Calculated properties

- HfMn6Sn6 [P6/mmm], spins ferromagnetic: MS2 N(E) within ~0.4 eV of E_F 0.458 states/eV per atom, spin polarization P close to the Fermi level -18.13 %, highest spin moment of any atom 2.465 μ_B [experimental value: HfMn6Sn6 (P6/mmm): ordered moment = 2.18 μB (for Mn, at 2 K, by neutron diffraction)]
- Bi6Te5Se [P3m1], uniaxially strained by -2% along [1-100]: LDA strain-induced change in total energy 2.248 meV/atom, applied uniaxial stress (σ > 0 for tension) -1.106 GPa